PET-OMat-S (machine-learned potential) gives Na2PbSn [P63/mmc] an atomic volume of 31.1 Å³ per atom. PET-OMat-S (machine-learned potential) predicts that Pb4SnSe5 [R-3m, rhombohedral] has an atomic volume of 29.6 Å³ per atom. r2SCAN+rVV10 gives LaPt3Ga2 [P6/mmm, hexagonal] an atomic volume of 18.2 Å³ per atom. MACE-MPA-0 (machine-learned potential) predicts that ordered TiSi0.5Ge0.5 [Pmmm, orthorhombic] has an atomic volume of 15.5 Å³ per atom. DFT (PBE) gives RuCuAl4 [P4/mmm] (-0.75% biaxial strain in the (110) plane) an atomic volume of 17.0 Å³ per atom. PET-MAD-S 1.6 (machine-learned potential) gives InAl3C3 [P-6m2, hexagonal] (ε_[0001] = +1%, uniaxial) an atomic volume of 13.8 Å³ per atom. DFT (PBE) predicts that Ge [P4_32_12, tetragonal] (ε_[110] = +2.4%, uniaxial) has an atomic volume of 21.9 Å³ per atom. In experiments on unstrained Ge (P43212), the volume is 20.45 Å³/atom (diffraction). rigid-ion Morse (force field) predicts that NiAl2O4 spinel (ε_[110] = +0.75%, uniaxial) has an atomic volume of 9.4 Å³ per atom. WC gives ordered Ta0.5Nb0.5 [Cmmm, orthorhombic] an atomic volume of 17.7 Å³ per atom. GFN1-xTB (tight binding) predicts that ordered AlP0.75Sb0.25 [R3m, rhombohedral] has an atomic volume of 22.2 Å³ per atom. MACE-MPA-0 (machine-learned potential) gives NiAl2 [Cmcm] an atomic volume of 13.3 Å³ per atom. GFN1-xTB (tight binding) predicts that NbWS2Se2 [P-6m2, hexagonal] ((0001)-plane biaxial strain: +1%) has an atomic volume of 17.6 Å³ per atom. MACE-MPA-0 (machine-learned potential) gives Ti3Co3GeSi2 [P-62m, hexagonal] an atomic volume of 13.3 Å³ per atom. DFT (PBE) predicts that LiIrIn2 [Fm-3m] has an atomic volume of 17.4 Å³ per atom. As measured, it has a volume of 16.88 Å³/atom (diffraction). DFT (PBEsol) gives RhAuPb4 [I422, tetragonal] (ε_[110] = -1.6%, uniaxial) an atomic volume of 23.3 Å³ per atom. DFT (PBEsol) gives cubic HfO2 [Fm-3m] an atomic volume of 10.5 Å³ per atom. As measured, it has a volume of 11.15 Å³/atom (diffraction). PET-MAD-S 1.6 (machine-learned potential) gives Ti2W5 [Fmmm, orthorhombic] (ε_[001] = -0.75%, uniaxial) an atomic volume of 16.0 Å³ per atom. DFT (PBEsol) gives Zr2SC MAX phase an atomic volume of 15.0 Å³ per atom. In the lab, it shows a volume of 15.12 Å³/atom (diffraction). MACE-MPA-0 (machine-learned potential) gives ordered Zr0.5Hf0.5S2 [R-3m, rhombohedral] an atomic volume of 18.3 Å³ per atom. DFT (r2SCAN) predicts that cubic PbTiO3 has an atomic volume of 12.2 Å³ per atom. In the lab, PbTiO3 (P4mm) shows a volume of 12.66 Å³/atom (90 K, diffraction). PET-OMAD-S (machine-learned potential) gives IrCuAl2 [Cmme, orthorhombic] ((010)-plane biaxial strain: +2.4%) an atomic volume of 13.7 Å³ per atom. PET-OMat-S (machine-learned potential) predicts that Cs2VPbBr6 [Fm-3m] has an atomic volume of 36.4 Å³ per atom. DFT (PBEsol) gives ordered In0.5Ga0.125Sc0.375N [P3m1, trigonal] an atomic volume of 14.5 Å³ per atom. DFT-LDA gives ordered SnS1.5Se0.5 [Pm, monoclinic] ((100)-plane biaxial strain: +3%) an atomic volume of 23.0 Å³ per atom. PBE+U predicts that EuNi8Ge3 [C2/c, monoclinic] has an atomic volume of 13.3 Å³ per atom. PET-OMat-S (machine-learned potential) predicts that β-Ni3Sb [Fm-3m, cubic] has an atomic volume of 12.9 Å³ per atom. Experimentally, Ni3Sb (Pmmn) has a volume of 13.02 Å³/atom (diffraction). DFT (PBE) predicts that CrB-type VB has an atomic volume of 9.1 Å³ per atom. As measured, it has a volume of 9.43 Å³/atom (diffraction). LAK predicts that WC-type NbN ((0001)-plane biaxial strain: -1.5%) has an atomic volume of 10.9 Å³ per atom. Measurements on unstrained NbN (P-6m2) find a volume of 10.44 Å³/atom (diffraction). PET-OMat-S (machine-learned potential) predicts that TiTaGeSi3 [C2, monoclinic] (at 1.5 GPa) has an atomic volume of 14.8 Å³ per atom. PBE+D3(BJ) gives ordered W0.75Mo0.25S0.75Se1.25 [Cm, monoclinic] an atomic volume of 18.9 Å³ per atom. DFT (PBE) gives Ba2CdB6O12 [R-3, rhombohedral] an atomic volume of 12.8 Å³ per atom. DFT (PBE) gives Co3Sn2 [R-3m, rhombohedral] (remark: doubtful) an atomic volume of 15.6 Å³ per atom.